Simulation summary

Mg2SiO4 (magnesium orthosilicate) (P-3m1), Pd_Si defect, 1 out of 6 by r2SCAN-L -> calculated max. energy gap near EF 1.733 eV, calculated ε(lowest unoccupied) − ε(highest occupied) 1.504 eV; vs measured: undoped Mg2SiO4 (forsterite, Pnma): band gap 8.7 eV (300 K, normal-incidence specular reflectance)
Y6ScAlN8 (P2/m), V_N[0] defect (site 4 of 4), 32-atom supercell, elemental reference states by DFT-LDA (remark: doubtful: it includes the strain energy of another functional's geometry) -> formation energy 3.9 eV
Q-phase sodium niobate by DFT (PBEsol) -> calculated max. energy gap near EF 2.311 eV, calculated ε(lowest unoccupied) − ε(highest occupied) 2.311 eV; vs measured: optical gap 3.52 eV (at an unstated temperature, from a diffuse-reflectance Tauc plot, on a powder)
BaMg2PtAu (I4mm), (100) facet, 6.6 Å thick layer by HSEsol (remark: doubtful: it includes the strain energy of another functional's geometry) -> E_surf 0.9 J/m²
YCuOS (P4/nmm) by HSE06 hybrid DFT -> volume per atom 15 Å3/atom
quaternary Heusler TiFeCoSn by DFT-LDA (remark: doubtful: it includes the strain energy of another functional's geometry) -> ΔHf -0.4 eV per atom
ZrO2 (zirconium dioxide) (Pca21) by DD-RSH-CAM -> calculated max. energy gap near EF 6.576 eV, calculated ε(lowest unoccupied) − ε(highest occupied) 6.576 eV; vs measured: ZrO2 (phase not stated): band gap 5.8 eV (gate oxide)
CaF2 (Pnma), Ba substituting for Ca, 6.25% Ba by HSE06 hybrid DFT -> calculated max. energy gap near EF 9.585 eV, calculated ε(lowest unoccupied) − ε(highest occupied) 9.585 eV; vs measured: undoped CaF2 (fluorite, Fm-3m): band gap 12.0 eV
Pd4Zn2SnGe (P4/mmm), V_Pd[0] defect, 32-atom supercell, elemental reference states by HSE06 hybrid DFT (remark: doubtful: it includes the strain energy of another functional's geometry) -> formation energy 1.3 eV
CaCu4Zn4, (101) film, around 11 Å in thickness, indices relative to the ordered structure's axes, outermost Cu exchanged for Li by DFT (PBEsol) -> WF 3.3 eV
Li6NCl3 (P-3m1) by PET-OMat-S (machine-learned potential) -> GH 25.76 GPa, VRH Young's modulus 62.93 GPa, elastic constant C11 77.56 GPa, elastic constant C12 24.52 GPa, elastic constant C13 15.82 GPa, elastic constant C33 72.73 GPa
Zr4TiC4N (Imm2) by SCAN+rVV10 -> near-Fermi-level density of states (DOS, window half-width ≈ 0.4 eV) 0.167 states/eV per atom
Mg2HgZn3Te6 (P3m1), V_Te[0] defect (site 3 of 6), 36-atom supercell, elemental reference states by HSE06 hybrid DFT -> formation energy 1.4 eV
HgZn2SSe2 (P3m1), Li_Hg defect, 1 out of 4 by MACE-MPA-0 (machine-learned potential) -> energy of substitution -1.8 eV
BaIrAs2 (Cmcm), (001) facet, 11.3 Å thick layer by r2SCAN meta-GGA -> WF 3.3 eV
PdPtF8 (Imm2) by BLYP -> electron effective mass 3.09 m0
InGaSb2 (C222), V_Ga[0] defect (site 2 of 2), 36-site supercell by DFT (PBEsol) -> near-Fermi-level density of states (DOS, window half-width ≈ 0.4 eV) 0.428 states/eV per atom
Y5RuIn4 (P4/mmm), V_In[0] defect (12-fold site), 40-atom supercell, elemental reference states by r2SCAN meta-GGA -> formation energy 1.7 eV
CsLuTe2 (P63/mmc) by r2SCAN meta-GGA -> a-axis length 4.461 Å, cell length c 17.77 Å
Mg2Pd3Sn2 (R3m), Li_Pd defect (site 2 of 3), 1 out of 12 by DFT (PBEsol) -> near-Fermi-level density of states (DOS, window half-width ≈ 0.4 eV) 0.376 states/eV per atom
Y3Pb2Si2 (P-1) by r2SCAN meta-GGA -> near-Fermi-level density of states (DOS, window half-width ≈ 0.4 eV) 0.431 states/eV per atom
Ag3Cu7 (P4/mmm), (101) facet, 11.2 Å thick layer by HSE06 hybrid DFT (remark: doubtful: it includes the strain energy of another functional's geometry) -> E_surf 1.2 J/m²
BeO (beryllium oxide) (P42/mnm), Au_Be defect, 1 out of 32 by DFT-LDA -> M_tot per cell 0.999 μB, maximum site-projected spin moment 0.464 μB
NiCu, (001) film, thickness ≈ 12 Å, Mn substituted for the outermost Cu by DFT (PBEsol) -> total magnetic moment per atom 0.7 μ_B/atom
Zn2AlIn3Si2N8 (C2) by SG4 -> electron effective mass 0.20 m0
AlCo7Si8 (P1), middle dopant pair by GFN1-xTB (tight binding) (remark: doubtful: it includes the strain energy of another functional's geometry) -> binding energy Eb of the defect pair (negative for attraction) 0.735 eV
Hf4SiC2 (P21/m) by r2SCAN+SOC -> near-Fermi-level density of states (DOS, window half-width ≈ 0.4 eV) 0.369 states/eV per atom
Ba3Pd7In2 (C2/m) by DFT (PBEsol) (remark: doubtful: it relaxed to a cell whose proportions differ from the given one's by over 8%) -> bulk modulus K 85 GPa
NiAuIn4 (P4/mmm), H_i[0] defect, 24-site supercell by HISS -> near-Fermi-level density of states (DOS, window half-width ≈ 0.4 eV) 0.282 states/eV per atom
Ca3Cu4Ga4 (I-43m), (100) facet, 11.2 Å thick layer by DFT-LDA (remark: doubtful: it includes the strain energy of another functional's geometry) -> E_surf 1.4 J/m²
Y2MnPt3Al4 (P-4m2), neutral Pt vacancy (5-fold site), 30-atom cell by PBEsol+DMFT -> maximum dynamically screened moment of a d shell in the paramagnetic state 3.229 μB, largest equal-time local magnetic moment of any d shell 3.438 μB
TiPdCuIn (F-43m), (110) facet, 6.7 Å thick layer by TASK -> near-Fermi-level density of states (DOS, window half-width ≈ 0.2 eV) 0.780 states/eV per atom